DFT-HSE06 run on PtIrW2 [P4/mmm, no. 123], (110) slab, 5.8 Å slab (remark: doubtful) finished: DOS within ~0.2 eV of EF = 0.644 states/eV per atom
DFT-HSE06 run on Ti3Ge [Cmcm, no. 63], (001) slab, 9.1 Å slab finished: theoretical band gap = 0.00 eV
HLE16 run on In2SbBi [I-42d], (110) surface, 4.7 Å film finished: electron affinity (EA) = 4.25 eV
MACE-MPA-0+D3(BJ) (machine-learned potential) run on orthorhombic perovskite zinc metagermanate, In-for-Ge substitution (In_Ge), on 1 of 8 sublattice sites finished: ΔE_sub = 1.39 eV
mBEEF run on Zn2Ag2TeO6 [C2/m, no. 12] finished: me* = 0.45 m_0
r²SCAN+rVV10 run on CuAuO2 [P63/mmc], S substituting for O, 1 in 16 finished: DOS within ~0.4 eV of EF = 0.377 states/eV per atom, spin polarisation of the electronic states near the Fermi level = -8.02 %, total spin magnetic moment of the cell = 12.89 μ_B, maximum local spin moment = 0.903 μ_B
BLYP run on Au2MgCa [R-3m, no. 166], (11-20) slab, 9.3 Å slab finished: DOS within ~0.2 eV of EF = 0.408 states/eV per atom
DFT-r2SCAN run on nickel aluminate spinel (remark: doubtful: the cells may be in different spin or electronic states, so their differences needn't come from the stated change) finished: DOS within ~0.4 eV of EF = 0.430 states/eV per atom, maximum local spin moment = 1.625 μ_B
HSE12 run on H2MnOCl2 [Pnma, no. 62], (100) slab, 8.9 Å slab finished: ionization potential = 7.29 eV
rVV10 run on Nb2W2S3Se5 [Pm], P substituting for Se (site 1 of 5), 1 in 10 finished: DOS within ~0.4 eV of EF = 0.492 states/eV per atom
DFT-PBEsol run on HfZr2NbN4 [R-3m] finished: DOS within ~0.2 eV of EF = 0.355 states/eV per atom, Hill shear modulus = 165.8 GPa, Hill Young's modulus EH = 417.1 GPa, C11 = 493.4 GPa, C12 = 155.5 GPa, C13 = 209.0 GPa
DFT-r2SCAN run on LaNiO6At [P312], Ba substituting for La, 1 in 6 finished: a-axis lattice constant = 5.302 Å, c-axis lattice parameter = 5.206 Å, average of the 6 shortest interatomic distances from the doping site = 2.653 Å, volume change per atom = 0.463 %
r²SCAN+D3(BJ) run on SnTaZr2Se8 [Pm, no. 6] finished: average interlayer distance d = 6.168 Å
DFT-HSE06 run on Al4CuTi2 [R3m, no. 160], (11-20) slab, 7.0 Å slab (remark: doubtful: it includes the strain energy of another functional's geometry) finished: surface energy per unit area = 1.35 J m⁻²
DFT-HSE06 run on Pt4Rh4Ti3ScMg4 [P-42m, no. 111] (remark: doubtful: the cell and its end members may not have kept one structure) finished: mixing energy relative to MgScRhPt and MgTiRhPt in the P-42m structure = -3.237 meV per atom
HISS run on Au3Ni2Ti3 [P-62m, no. 189], Hf-for-Ti substitution (Hf_Ti), on 1 of 9 sublattice sites (remark: doubtful: the average over energy may be far from the value at the Fermi level itself, and can even change the other way) finished: DOS within ~0.4 eV of EF = 0.458 states/eV per atom
WC run on CaF2-type iron disilicide finished: DOS within ~0.2 eV of EF = 0.864 states/eV per atom, ⟨vF⟩ = 4.185 10⁵ m/s
PET-OMat-S (machine-learned potential) run on Ti4CoNi3Si4 [Pm] finished: transverse acoustic velocity vT in polycrystalline form = 3.957 km s⁻¹, elastic Debye temperature θD = 555.8 K
DFT (LDA) run on Ag2Se (silver selenide) [Pnma, no. 62] (remark: doubtful: it includes the strain energy of another functional's geometry) finished: formation energy = -0.02 eV atom⁻¹ [experiment: Ag2Se (P212121): formation enthalpy -42.8 kJ/mol (at 298 K, by solid-state galvanic cell measurements)]
DFT-PBEsol run on Ta4CN3 [P-6m2], (11-20) surface, 5.9 Å film (remark: doubtful) finished: DOS within ~0.2 eV of EF = 0.561 states/eV per atom
MACE-MPA-0 (machine-learned potential) run on Ta2Ir5RuSi4 [I4/mmm] finished: B0 = 314 GPa
DFT-PBEsol run on MgSnPb3Se5 [Cm] finished: formation energy = -0.64 eV atom⁻¹
DFT-r2SCAN run on Au2BaSiS3Se [P1, no. 1], Mg-for-Au substitution (Mg_Au) (next to 2 S), doped with 25% magnesium finished: a-axis lattice constant = 6.765 Å, cell length b = 6.228 Å, c-axis lattice parameter = 6.419 Å, average of the 2 shortest interatomic distances from the doping site = 2.582 Å, volume change per atom = -3.560 %
DFT-HSE06 run on ZrMg, (001) film, approx. thickness: 10 Å, orientation: {100} (parent cubic basis), substitution: Ag for outermost Mg finished: theoretical band gap = 0.00 eV